DFT results

Formula; Space group; System; lab value; Functional; Volume [Å³ per atom]
ordered WS₁.₅Se₀.₅; P3̄m1, No. 164; -; -; GFN1-xTB (tight binding); 17.5
CsCl-type RuSi; Pm3̄m, No. 221; +3% equibiaxial strain in (110); -; vdW-DF-C09; 12.9
CuF; I4/mmm, No. 139; -; -; DFT-PBEsol; 11.6
BaSrCuO₃; Imm2, No. 44; -; -; CHGNet 0.3.0 (machine-learned potential); 16.3
ZrSi₅C₃Ge₃; Pm, No. 6; -; -; revPBE; 15.9
TiTaAl₄; Amm2, No. 38; -; -; DFT-PBE; 16.1
MgHfSi₂O₇; C2, No. 5; -; -; PET-MAD-S 1.6 (machine-learned potential); 11.4
CaAl2Ge2; P-3m1; +1.6% uniaxial strain along [0001]; unstrained CaAl2Ge2 (P-3m1): volume = 21.68 Å³/atom (293 K, diffraction); DFT (LDA); 20.7
LaYGa₂O₆; P4/mmm, No. 123; -; -; DFT-PBEsol; 11.2
GeTeO₄; Cmmm, No. 65; pressure: 5 GPa; -; DFT-PBEsol; 11.6
YScGaN₃; P3m1, No. 156; -; -; PET-OMat-S (machine-learned potential); 12.0
PdCuSn₂; P3̄m1, No. 164; -; -; SevenNet-0 (machine-learned potential); 20.0
CrMnP₂; P3̄m1, No. 164; -; -; PET-OMat-S (machine-learned potential); 12.5
chalcopyrite MgSiAs₂; -; -; -; rVV10; 24.4
L10 NiCu; -; +4.5% equibiaxial strain in (100); -; DFT-PBE; 12.0
CoB; Cmcm, No. 63; -; CoB (Pnma): volume = 7.86 Å³/atom (diffraction); DFT-PBEsol; 7.6
spinel CdCr₂Se₄; -; +2% [111] uniaxial strain; unstrained CdCr2Se4 (Fd-3m): volume = 22.07 Å³/atom (diffraction); DFT-PBE; 23.1
InF₃; R3̄c, No. 167; pressure: 10 GPa; InF3 (R-3c) at ambient pressure: volume = 15.19 Å³/atom (diffraction); PET-MAD-S 1.6 (machine-learned potential); 12.2
bcc Fe; Im-3m; +0.75% uniaxial strain along [110]; unstrained Fe (Im-3m): volume = 11.64 Å³/atom (10 K, diffraction); DFT (LDA); 10.4
WMo; Cmme; +1.6% biaxial strain in the (001) plane; -; DFT (LDA); 15.6
rhombohedral YOF; -; +1.2% equibiaxial strain in (0001); unstrained YOF (R-3m): volume = 13.10 Å³/atom (diffraction); DFT-PBEsol; 12.9
delta-WN; P6̄m2, No. 187; +0.8% equibiaxial strain in (0001); unstrained WN (P-6m2): volume = 10.23 Å³/atom (diffraction); DFT-PBEsol; 10.2
Hf₄PtSi₃; Pm, No. 6; -; -; DFT-PBE; 17.9
TiMo₂ReS₈; P6̄m2, No. 187; -; -; rev-vdW-DF2; 18.1